Simulation summary

YSbSe₃ (space group Pnma)
functional: r²SCAN
V/N: 26.8 Å^3/atom

La2CuTe4 (space group P21)
functional: r²SCAN
V/N: 30.8 Å^3/atom

Sc35FeSb18P18 (space group P3m1)
functional: GGA-PBEsol
V/N: 20.9 Å^3/atom

Al₅Co₆Fe (space group P-3m1)
functional: r²SCAN
V/N: 11.3 Å^3/atom

CeMgSn (space group Pnma)
functional: GGA-PBEsol
V/N: 26.1 Å^3/atom

Pb5TeO8 (space group P21/c)
functional: HSE
V/N: 17.8 Å^3/atom

β-SrSi2 (space group I41/amd)
functional: r²SCAN
V/N: 22.7 Å^3/atom
measured: volume = 22.63 Å³/atom (diffraction)

CrTa₂ (space group I4/mmm)
functional: r2SCAN+rVV10
V/N: 15.7 Å^3/atom

MoW₅ (space group Cmmm)
functional: r²SCAN
V/N: 15.9 Å^3/atom

Ga₂Y₄N (space group I4/mmm)
functional: GGA-PBEsol
V/N: 22.6 Å^3/atom

Ni₂Ac (space group Fd-3m)
functional: r²SCAN
V/N: 17.8 Å^3/atom

ordered Cd₀.₅Zn₀.₅Te₀.₅Se₀.₅ (space group R3m)
functional: HSE06+D3
V/N: 27.6 Å^3/atom